Calculated properties

BaAl2Ge2 (P-3m1) by r2SCAN -> shear modulus 39 GPa, Young's modulus 96 GPa
MgBeTe2 (I-42d) by r2SCAN+rVV10 -> relative energy of the α-NaFeO2-type form 312 meV per atom
Bi2FeGaO6 (Pc) by r2SCAN+U -> density 8.59 g/cm³, energy above competing phases 30 meV/atom
PdIrO4 (P2/m) by r2SCAN -> density 9.41 g/cm³, energy above competing phases -20 meV/atom, cohesive energy 4.48 eV/atom, states at Fermi level 0.18 per eV per atom
Zr23S32 (P1) by r2SCAN -> magnetic moment 0.00 μB/atom
cubic Laves phase LuCo2 (Fd-3m) by r2SCAN -> magnetic moment 0.73 μB/atom
Pd5Al3 (Pbam) by r2SCAN -> shear modulus 54 GPa, Young's modulus 146.4 GPa
BaYAgTe3 (Cmcm) by r2SCAN+rVV10 -> density 6.19 g/cm³, energy above competing phases -32 meV/atom, cohesive energy 4.37 eV/atom
LiNbO3-type MgTiO3 (R3c) by r2SCAN -> volume 10.2 Å³/atom [lab value: MgTiO3 (R-3): volume 10.25 Å³/atom (diffraction)]
MoSeS (P-3m1) by HSE06, with r2SCAN's spin-orbit correction -> theoretical band gap in the cell 1.29 eV [lab value: MoSeS (P3m1): band gap 1.96 eV (film, 1 layer, 13 K, scanning tunnelling spectroscopy)]
Zn3Te2S (P3m1) by r2SCAN+rVV10 -> density 5.32 g/cm³, energy above competing phases 70 meV/atom, cohesive energy 2.78 eV/atom
Sc12Co6Sb (Im-3) by r2SCAN (remark: the magnetic order is undecided) -> magnetic moment 0.05 μB/atom
AgCd2AlTe4 (I-42m) by r2SCAN+rVV10 -> bulk modulus 46 GPa
TiTaTe4 (P-3m1) by r2SCAN+rVV10 -> density 7.49 g/cm³, energy above competing phases 19 meV/atom, cohesive energy 4.49 eV/atom, states at Fermi level 0.60 per eV per atom
FeSi-type RuSi (P2_13) by HSE06 -> theoretical least direct gap 0.83 eV, density 8.35 g/cm³, energy above competing phases -105 meV/atom [lab value: band gap 0.31 eV (activated resistivity), density 8.3 g/cm³ (cubic, T^4)]
LiGe3SbTe5 (R3m), (10-17) slab by r2SCAN+rVV10 (remark: perhaps lowered by a distortion) -> surface energy 0.39 J/m2